Computed values

cubic SrSnO3 (Pm-3m), +2% uniaxial strain along [111], other dimensions held by PBE0@PBE -> calculated energy gap 3.07 eV; vs observed: unstrained SrSnO3 (Pnma): band gap 4.1 eV
Sb2Se2Te, sheet, +1.5% biaxial strain in its plane by DFT-PBE -> energy difference ΔE with respect to the unstrained lattice 2.999 meV per atom, mean normal membrane stress (tension positive) 1.200 N/m